DFT results

* trigonal ordered SnS₁.₅Se₀.₅ (space group P3m1): PBE+D3(BJ) ρ_calc 4.908 g/cm^3, average distance from each atom to its closest neighbor 2.612 Å, a-axis length 3.711 Å, c 11.71 Å, mean distance d_avg of the 6 nearest atoms from the Sn site 2.620 Å
* BiScO3 (space group R3c), at 2.5 GPa: GGA-PBE atomic volume 13.8 A^3/atom; vs experiment: BiScO3 (C2) at ambient pressure: volume 13.73 Å³/atom (diffraction)
* orthorhombic ordered Hf₀.₅Ti₀.₅S₂ (space group Pmmn), at 5 gigapascals: GGA-PBE calculated E_gap 0.17 eV
* tetragonal Mn₂OSe (space group P4̄m2), under biaxial strain of -2% in the (001) plane: GGA-PBEsol a-axis length 3.578 Å, c 4.853 Å, ρ_calc 5.477 g/cm^3, average distance from each atom to its closest neighbor 2.066 Å, shortest Se–neighbor distance in the first coordination shell 2.462 Å, longest center-to-vertex distance in the Se coordination polyhedron 2.462 Å
* orthorhombic Hf₃V₂N₅ (space group Immm), lattice parameters set to Hf₃Zr₂N₅ values: GGA-PBE electronic density of states near the Fermi level (within about 0.2 eV) 0.502 states/eV per atom
* trigonal ZrSnSSe₃ (space group P3m1): rev-vdW-DF2 electron band mass 0.41 mₑ
* rhombohedral Bi₂Te₃ (space group R3̄m), under biaxial strain of -2.25% in the (0001) plane: GGA-PBEsol electron band mass 0.08 mₑ; vs experiment: unstrained Bi2Te3 (tetradymite, R-3m): electron mass 0.58 m_e (density-of-states)
* hexagonal SnC (space group P6₃mc): GGA-PBEsol B0 135 GPa
* tetragonal ordered SrHf₀.₅Zr₀.₅O₃ (space group P4/m), lattice parameters set to Sr₂HfTiO₆ values: GGA-PBEsol average distance from each atom to its closest neighbor 2.123 Å, mean distance d_avg of the 6 nearest atoms from the Zr site 2.039 Å
* hexagonal Tl (space group P6₃/mmc): r2SCAN meta-GGA electronic density of states near the Fermi level (within about 0.2 eV) 0.426 states/eV per atom, average Fermi velocity 11.23 10⁵ m/s, arithmetic mean of the Voigt and Reuss shear moduli 4.80 GPa, VRH Young's modulus 13.72 GPa, elastic tensor component C11 33.81 GPa, elastic tensor component C12 30.38 GPa; vs experiment: shear modulus 2.67 GPa, Young's modulus 15.3 GPa (single crystal, Hill average of measured single-crystal constants), C11 40.8 GPa (single crystal, 300 K), C12 35.4 GPa (single crystal, 300 K)
* Co (space group Im-3m): EAM (force field) atomic volume 11.2 A^3/atom; vs experiment: Co (Fm-3m): volume 11.17 Å³/atom (diffraction)
* tetragonal ordered Sn₀.₂₅Ge₀.₇₅ (space group P4̄m2), under biaxial strain of -1% in the (100) plane: optB88-vdW atomic volume 26.9 A^3/atom
* trigonal MnNi₂ (space group P3̄m1): DFT-LDA B0 282 GPa
* cubic ordered Ga₀.₂₅Al₀.₇₅N (space group P4̄3m), under biaxial strain of +2% in the (001) plane: r2SCAN meta-GGA atomic volume 10.8 A^3/atom
* trigonal ordered CuIn₀.₂₅Ga₀.₇₅O₂ (space group P3̄m1), under biaxial strain of -2% in the (101̄0) plane: optB88-vdW (remark: doubtful) hole effective mass (harmonic mean over directions) 1.828 mₑ
* δ′-Ti₂N, +3% biaxial strain in (001), no Poisson relaxation: optB88-vdW total DOS at the Fermi energy 0.480 states/eV per atom
* orthorhombic ordered Cd₀.₂Zn₀.₈S₀.₂Se₀.₈ (space group Imm2), +2.4% [001]/[100] shear strain: r2SCAN meta-GGA average distance from each atom to its closest neighbor 2.424 Å, shortest Zn–neighbor distance in the first coordination shell 2.332 Å, longest center-to-vertex distance in the Zn coordination polyhedron 2.470 Å
* rhombohedral ordered Sn₀.₉Si₀.₁ (space group R3m): r²SCAN+rVV10 (remark: doubtful: it includes the strain energy of another functional's geometry) formation energy from the elements 0.06 eV/atom
* cubic ZrN (space group Fm3̄m), lattice parameters set to TiN values: GGA-PBEsol B0 673 GPa; vs experiment: unstrained ZrN (cubic rocksalt, Fm-3m): bulk modulus 249 GPa
* monoclinic NiP₂GeSe₆ (space group C2): HSE06 hybrid DFT magnetization M 0.20 Bohr magnetons per atom
* PbZnTe2 (space group P63mc): GGA-PBE ρ_calc 5.787 g/cm^3, average distance from each atom to its closest neighbor 2.803 Å, a-axis length 4.451 Å, c 17.65 Å, mean distance d_avg of the 4 nearest atoms from the Pb site 3.195 Å
* rhombohedral Ga₅N₄As (space group R3m): PET-OMat-S (machine-learned potential) B0 124 GPa
* K2Ag2SeTe (space group P4mm), +2.4% uniaxial strain along [001]: HSE06@PBE calculated lowest direct bandgap 1.358 eV
* rhombohedral Hf₂Zr₂CN₃ (space group R3m), +3% [0001] uniaxial strain, lateral dimensions fixed: GGA-PBEsol average distance from each atom to its closest neighbor 2.276 Å, shortest Hf–neighbor distance in the first coordination shell 2.246 Å, longest center-to-vertex distance in the Hf coordination polyhedron 2.338 Å
* tetragonal ZrGeO₄ (space group P4̄m2): rigid-ion Morse (force field) atomic volume 10.9 A^3/atom; vs experiment: ZrGeO4 (I41/a): volume 10.41 Å³/atom (diffraction)
* monoclinic RbAgAu₆S₄ (space group Cm), -2% axial strain in the [010] direction: GGA-PBE a-axis length 17.32 Å, c 8.692 Å, ρ_calc 7.532 g/cm^3, shortest Ag–neighbor distance in the first coordination shell 2.487 Å, longest center-to-vertex distance in the Ag coordination polyhedron 2.861 Å, avg. transverse strain εT 0.475 %
* orthorhombic Ga₂AlAs₃ (space group Imm2), -0.8% axial strain in the [010] direction: PET-OMat-S (machine-learned potential) lowest zone-center optical phonon frequency (negative if imaginary) 74.85 cm-1
* Ta3V3B8 (space group Cm), -3.6% biaxial strain in the (001) plane, other dimensions held: r2SCAN meta-GGA calculated E_gap 0.00 eV
* trigonal YScAlN₃ (space group P3m1): PET-OMAD-S (machine-learned potential) arithmetic mean of the Voigt and Reuss shear moduli 116.7 GPa, VRH Young's modulus 292.1 GPa, elastic tensor component C11 360.8 GPa, elastic tensor component C12 129.6 GPa, elastic tensor component C13 92.31 GPa, elastic tensor component C33 416.2 GPa
* VSSe, sheet, +0.5% biaxial strain in its plane: GGA-PBE electronic density of states near the Fermi level (within about 0.2 eV) 0.569 states/eV per atom, electron spin polarization in an energy window around EF -3.02 %, maximum local spin moment 0.517 μ_B, strain energy per atom 0.284 meV per atom, average in-plane stress σ2D (+ tensile, − compressive) 0.402 N/m
* cubic Rb₂HgBiF₆ (space group Fm3̄m): GGA-PBEsol calculated E_gap 0.00 eV
* β1-V₂H, under biaxial strain of -1.5% in the (001) plane: GGA-PBE electronic density of states near the Fermi level (within about 0.2 eV) 0.742 states/eV per atom, average Fermi velocity 3.360 10⁵ m/s, strain energy per atom 3.939 meV per atom, average in-plane stress (σxx + σyy)/2 (tensile > 0) -4.154 GPa